Simulation summary

Compound & Space group & lab value & Theory & κ$_{lat}$ at room temperature from Slack's equation [W/m·K] \\
\hline
orthorhombic SiS2 & Ibam & - & Slack's formula on rev-vdW-DF2's elastic constants & 0.3 \\
popovite (Cu$_5$O$_2$(AsO$_4$)$_2$) & - & - & Slack's formula on r²SCAN's elastic constants & 2.7 \\
tetragonal calcium tungsten oxide & - & thermal conductivity = 4.6 W/(m K) (single crystal) & Slack's formula on r²SCAN's elastic constants & 3.0 \\
Bi$_2$SeS$_2$ & Pnma, #62 & thermal conductivity = 0.72 W/(m K) (polycrystal, 98% dense, 295 K, less the electrons' part, laser flash) & Slack's formula on rev-vdW-DF2's elastic constants & 1.0 \\